Computed values

CaPo in Fm-3m was studied in the RPA on a second structure type (on r2SCAN's orbitals), where its RPA total energy of the zinc blende (B3) polymorph relative to this phase equals 315 meV per atom and its absolute RPA energy difference from the zinc-blende structure equals 315 meV per atom.
topaz (Al2SiO4F2) was studied in r2SCAN, where its shear modulus G equals 116 GPa and its modulus of elasticity in tension equals 282 GPa. Measurements on it find a Young's modulus of 300 GPa (topaz).
Within the RPA on the spins' coupling (on r2SCAN+U's orbitals), BaLaZnRuO6 in P1 is found to have a RPA ferromagnetic stabilization energy of -19 meV per magnetic atom.
Li5Mn3Ti2O10 (lithium manganese titanium oxide) in P-1 was studied in r2SCAN+U, where its volume equals 9.4 Å^3/atom.
SbO(PO4) in C2/c was studied in r2SCAN, where its heat of formation equals -1.94 eV/atom.
Within PBEsol+DMFT at 600 K with a fixed double counting, paramagnetic, Nb3Ir in Pm-3n is found to have a DMFT gap in the paramagnetic phase of 0.0 eV, a DMFT mass enhancement of 1.08, a Sommerfeld parameter γ per f.u. in dynamical mean-field theory (DMFT) of 8.1 mJ/(mol K²), a DMFT instantaneous local magnetic moment of 1.715 Bohr magnetons and a long-time μ_loc (DMFT) of 0.06 Bohr magnetons. Experimentally, it has a band gap of 0 eV (a metal, no gap).
MgVO3 in Cmcm was studied in PET-OMat corrected by r2SCAN, by classical dynamics at 300 K, where its linear thermal expansion coefficient at 300 K from molecular dynamics with a DFT-corrected potential equals 4.8 ppm/K.
Within r2SCAN, Ba2TeF2 in I4/mmm is found to have a D_calc of 5.43 g/cm^3, a formation energy ΔE_cp relative to the most competing phases of -5 meV per atom and a cohesive energy per atom of 4.97 eV/atom.